- Al2PAs (R3m), (11-20) surface, 6.0 Å film: PET-OMAD-S+D3(BJ) (machine-learned potential) surface energy σ 1.2 J/m²
- wurtzite InP (P63mc), (10-10) surface, 3.6 Å film: HSE06@PBE calculated VBM–CBM gap 2.3 eV; vs observed: InP (P63mc): band gap 1.42 eV (nanostructure, 300 K, photoluminescence)
- wurtzite GaP, P(Ga)⁰ defect, -1.5% biaxial (0001) strain, 36-atom supercell, P-rich conditions: r2SCAN+D3(BJ) (remark: doubtful: it includes the strain energy of another functional's geometry) E_form 2.0 eV
- CrTaO₄ (Cmmm): PET-OMat-S (machine-learned potential) cell volume per atom 11 Å³/atom